In2Lu2N7Sc3 [R3m, No. 160] / RS-DDH+SOC / calculated band gap: 1.45 eV
Si3Zr2 [Fdd2, No. 43] / r²SCAN / calculated band gap: 0.00 eV
CN2OS2 [P212121, No. 19] / PBEsol+D3 (remark: doubtful: it relaxed to a cell whose proportions differ from the given one's by over 8%) / calculated band gap: 1.86 eV
ordered AlP0.5Sb0.5 [P-4m2, No. 115] / HSE / calculated band gap: 1.24 eV
Ni2Ta [P6/mmm, No. 191] / HSE / calculated band gap: 0.00 eV
AgBaGa3 [Fmm2, No. 42] / GGA-PBEsol / calculated band gap: 0.00 eV
ordered LaW2Si0.5Ge1.5C [I4mm, No. 107] / r²SCAN / calculated band gap: 0.00 eV
KNa2Au3SbP [R3m], -0.8% biaxial strain in the (0001) plane / r²SCAN / calculated band gap: 0.33 eV
NaS (sodium disulfide) [P-1, No. 2] / TASK / calculated band gap: 2.73 eV
NiRuTiW [Pmmm, No. 47] / WC / calculated band gap: 0.00 eV
AsGaIn2P2 [I-4m2, No. 119] / r2SCAN+SOC / calculated band gap: 0.79 eV
V3S2 [I4/mmm] / HSE / calculated band gap: 0.00 eV
CaGaAlSe2S2 [P21] / DFT-LDA / calculated band gap: 1.14 eV
CsKLi2Te2 [P-3m1] / revPBE0+SOC / calculated band gap: 3.91 eV
GaAl2PAs2 [P3m1], at 1 GPa / mBJ / calculated band gap: 1.98 eV
La3P4Sn [Pm-3m, No. 221] / GGA-PBEsol / calculated band gap: 0.00 eV
ordered In0.5Al0.25Ga0.25P0.5Sb0.5 [Cm, No. 8], under biaxial strain of -2.4% in the (010) plane, other dimensions fixed / r²SCAN / calculated band gap: 0.98 eV
ordered PbHgS1.5Se0.5 [R-3m, No. 166] / HSE (remark: doubtful) / calculated band gap: 0.31 eV
L1₁-ordered CuPt, under biaxial strain of +4.5% in the (11-20) plane, other dimensions fixed / HSE / calculated band gap: 0.00 eV
rhombohedral AlBiO3 [R3c, No. 161], under biaxial strain of +2.4% in the (11-20) plane / DFT-LDA / calculated band gap: 2.79 eV
C2Hg2NP3 [P21, No. 4] / rVV10 / calculated band gap: 0.93 eV
N2YZr [R-3m, No. 166] / r2SCAN+D3(BJ)+SOC / calculated band gap: 0.00 eV
RbKGaF5 [Pmmm] / HSE / calculated band gap: 7.97 eV
zinc blende beryllium sulphide [F-43m, No. 216], under biaxial strain of -3% in the (001) plane / rSCAN / calculated band gap: 3.25 eV [measured: unstrained BeS (F-43m): band gap 5.5 eV]
C11b AlCr2, ε_[100] = -1%, uniaxial / HSE12 / calculated band gap: 0.00 eV
CaCl2-type platinum(IV) oxide / DD-r2SCANH / calculated band gap: 1.12 eV [measured: PtO2 (P-3m1): band gap 1.3 eV (film, optical)]
MoCrN [P4/nmm], on the lattice of NbCrN / OFR2 / calculated band gap: 0.00 eV
MoSTe [Cm, No. 8], ε_[010] = +3%, uniaxial / rVV10 / calculated band gap: 0.63 eV
Cd5ZnO6 [P-4m2] / r2SCAN+D3(BJ) / calculated band gap: 0.62 eV [measured: Cd5ZnO6 (alloy, Fm-3m): optical gap 2.88 eV (film, optical absorption)]
NaScSeTe [R3m, No. 160] / mBEEF / calculated band gap: 1.23 eV
GaNbO4 [I-4] / r2SCAN+rVV10 / calculated band gap: 5.50 eV
Ni5Ta [Cmmm, No. 65], under biaxial strain of -2.25% in the (001) plane / HISS / calculated band gap: 0.00 eV